Computed values

SrSi₆N₈ in Imm2
functional: DFT (PBEsol)
calculated width of the largest electronic gap close to E_F: 3.118 eV
calculated ε(lowest unoccupied) − ε(highest occupied): 3.118 eV
experimental value: band gap 3.6 eV (powder, diffuse reflectance edge)